First-principles data

CdPtF6 (space group R-3) by r²SCAN -> density 6.343 g/cm³, mean distance to the nearest neighbour 1.979 Å, lattice constant c 14.67 Å, mean distance from the Cd site to its 6 nearest neighbours 2.231 Å; vs experiment: density 6.28 g/cm³ (LiSbF6 type, powder), c = 14.603 Å (single crystal, X-ray diffraction)
Ir3Ru (space group P-6m2, hexagonal) by GGA-PBEsol -> density 20.24 g/cm³, mean distance to the nearest neighbour 2.665 Å, lattice constant a 2.713 Å, lattice constant c 8.726 Å, mean distance from the Ir site to its 12 nearest neighbours 2.705 Å
ZnAuHf4 (space group Cmmm, orthorhombic) by r²SCAN -> density 13.54 g/cm³, mean distance to the nearest neighbour 2.937 Å, lattice constant a 4.547 Å, lattice constant b 11.57 Å, lattice constant c 4.551 Å, mean distance from the Au site to its 12 nearest neighbours 3.031 Å
IrLiRb2Cl6 (space group I4/m, tetragonal) by GGA-PBEsol -> density 4.101 g/cm³, mean distance to the nearest neighbour 2.576 Å, lattice constant a 6.929 Å, lattice constant c 9.831 Å, mean distance from the Li site to its 6 nearest neighbours 2.565 Å
Mg2Si (space group Fm-3m), +1.5% biaxial strain in the (110) plane by HSE -> density 1.954 g/cm³, mean distance to the nearest neighbour 2.750 Å, shortest distance from Si to its first shell of neighbours 2.750 Å, longest distance from Si to its first shell of neighbours 2.783 Å, strain normal to the (110) plane -0.589 %; vs experiment: unstrained Mg2Si (cubic, Fm-3m): density 1.94 g/cm³ (298 K)
GaAlP2 (space group R3m) by r²SCAN -> density 3.234 g/cm³, mean distance to the nearest neighbour 2.365 Å, lattice constant a 3.862 Å, lattice constant c 18.92 Å, shortest distance from Ga to another atom 2.366 Å
BiScLu2O6 (space group R3, rhombohedral) by r²SCAN (remark: doubtful: two programs disagree under PBEsol) -> density 8.440 g/cm³, lattice constant c 14.90 Å
CaAgAuIn (space group F-43m) by r²SCAN -> density 8.973 g/cm³, mean distance to the nearest neighbour 3.023 Å, mean distance from Ag to its 8 nearest neighbours 3.023 Å, mean distance from Au to its 8 nearest neighbours 3.023 Å